First-principles data

Ti2MoVSi4 (Pmm2) | WC | average DOS within approximately ±0.2 eV of the Fermi level 0.597 states/eV per atom
fcc Co | DFT-LDA | average DOS within approximately ±0.2 eV of the Fermi level 1.110 states/eV per atom | average v_F 3.819 10⁵ m/s | electron spin polarization in an energy window around E_F -70.62 % | max. atomic spin moment m_s 1.595 Bohr magnetons; vs lab value: Co (cubic close-packed (fcc), nanocrystalline, Fm-3m): ordered moment 1.8 μB (film, 21.6 nm, for Co, 300 K, SQUID magnetometry)
Cs2IrCl3I3 (R3m) | r2SCAN meta-GGA | average DOS within approximately ±0.2 eV of the Fermi level 0.754 states/eV per atom | electron spin polarization in an energy window around E_F -94.89 % | max. atomic spin moment m_s 0.565 Bohr magnetons
HfMoO4F2 (Pmmm) | RPBE | average DOS within approximately ±0.2 eV of the Fermi level 0.259 states/eV per atom
RbLaBi (I4/mmm), on the lattice of KLaBi | DFT (PBE) | average DOS within approximately ±0.2 eV of the Fermi level 0.621 states/eV per atom
MgBNi3 (Pm-3m) | DFT (PBE) | average DOS within approximately ±0.2 eV of the Fermi level 0.758 states/eV per atom | polarization-averaged intraband plasma energy 3.892 eV | product of resistivity and electron mean free path, averaged over directions 9.463 10⁻¹⁶ Ω m²
CoZn (P-6m2) | optB86b-vdW | average DOS within approximately ±0.2 eV of the Fermi level 1.166 states/eV per atom | average v_F 2.517 10⁵ m/s | electron spin polarization in an energy window around E_F -62.21 % | max. atomic spin moment m_s 1.308 Bohr magnetons
ZrAl3-type Pd3Tl (I4/mmm), +1% biaxial strain in the (110) plane | MS2 (remark: doubtful) | average DOS within approximately ±0.2 eV of the Fermi level 0.382 states/eV per atom
VTi3Si2Ge2 (Pm), under biaxial strain of -1.2% in the (010) plane | LAK | average DOS within approximately ±0.2 eV of the Fermi level 0.467 states/eV per atom
Ba2BiNbO6 (P4/mmm) | DFT (PBE) | average DOS within approximately ±0.2 eV of the Fermi level 0.120 states/eV per atom
TiPtAl2 (Fm-3m), at 4.5 GPa | DFT (PBE) | average DOS within approximately ±0.2 eV of the Fermi level 1.457 states/eV per atom | average v_F 1.827 10⁵ m/s | max. atomic spin moment m_s 0.000 Bohr magnetons | electron spin polarization in an energy window around E_F 70.50 %
CuAl2CGe (P3m1) | DFT (PBE) | average DOS within approximately ±0.2 eV of the Fermi level 0.251 states/eV per atom